## LaFeO3 (lanthanum orthoferrite) [Imma, No. 74]
PBEsol results
volume: 12 Å³ per atom
observed: LaFeO3 (Pnma): volume = 12.14 Å³/atom (275 K, diffraction)

## Y6ScGaN8 [P2/m, No. 10], (001) plane strained biaxially by +1.5%
MACE-MPA-0 (machine-learned potential) results
energy relative to the unstrained structure: 6.558 meV atom⁻¹
average of the two in-plane principal stresses (tension taken as positive): 4.923 GPa

## MgBe3Po4 [P-43m]
revM11 results
computed smallest direct gap: 5.832 eV

## NaAlS2 [R3m, No. 160], constrained to the AgAlS2 lattice
r2SCAN results
computed electronic band gap: 3.0 eV

## In3BP4 [R-3m, No. 166], external pressure of 6 GPa
SOGGA results
electronic DOS in a window of about ±0.2 eV centered on the Fermi energy: 0.325 states/eV per atom

## HfV3Co4Si4 [Pm, No. 6]
r2SCAN results
E_f: -0.6 eV/atom

## Co2Pt7 [P-31m, No. 162]
PBEsol results
total magnetic moment per atom: 0.7 μB/atom

## CoPt2Ni3 [Pmmm], at 4 GPa
WC results
electronic DOS in a window of about ±0.2 eV centered on the Fermi energy: 1.288 states/eV per atom
spin polarization around the Fermi energy: -62.80 %
maximum atom-resolved spin moment: 1.918 μ_B

## CrPt4Zn [P4/mmm]
HSE06 results
remark: not the ground state; doubtful
softest optical mode frequency at q = 0 (negative if unstable): 50.88 cm⁻¹

## InAs [P63/mmc]
SevenNet-l3i5 (machine-learned potential) results
Hill shear modulus: 8.37 GPa
E_VRH: 23.97 GPa
C11: 68.66 GPa
C12: 53.17 GPa
C13: 48.42 GPa
C33: 92.46 GPa
observed: InAs (F-43m): shear modulus = 29.5 GPa (isotropic average of measured elastic constants), Young's modulus = 74 GPa

## 4H-tin(IV) sulfide [P63mc, No. 186]
r2SCAN results
lowest photon energy hν with α ≥ 10 μm⁻¹: 3.111 eV
reflectivity R(λ = 589 nm): 23.96 %
index of refraction n for 589 nm light: 2.918
extinction coefficient κ (λ = 589 nm): 0.012
index of refraction n for 193 nm light: 2.589
extinction coefficient κ (λ = 193 nm): 2.241
observed: SnS2 (CdI2 type, P-3m1): refractive index = 2.72 (single crystal, at 2100 nm, in the basal plane, 300 K, reflectivity)

## Hf3MoN3 [R3m, No. 160], external pressure of 6 GPa
r2SCAN results
electronic DOS in a window of about ±0.2 eV centered on the Fermi energy: 0.682 states/eV per atom

## WAu4 [I4/mmm, No. 139]
r2SCAN+D3(BJ)+SOC results
remark: doubtful
electronic DOS in a window of about ±0.2 eV centered on the Fermi energy: 0.465 states/eV per atom

## Sn4Cd4SeSTe6 [P-1, No. 2]
r2SCAN results
E_f: -0.4 eV/atom

## SrAg2GeS3Se [P21, No. 4]
PBEsol results
remark: doubtful: the gap is so narrow that the bands may be inverted
hole effective mass (harmonic mean over directions): 0.380 m_0

## Hf3FeRh2 [P4/mmm, No. 123], (001) plane strained biaxially by +1.2%
PBEsol results
electronic DOS in a window of about ±0.2 eV centered on the Fermi energy: 0.813 states/eV per atom
spin polarization around the Fermi energy: 10.25 %
maximum atom-resolved spin moment: 0.824 μ_B
average of the two in-plane principal stresses (tension taken as positive): 0.128 GPa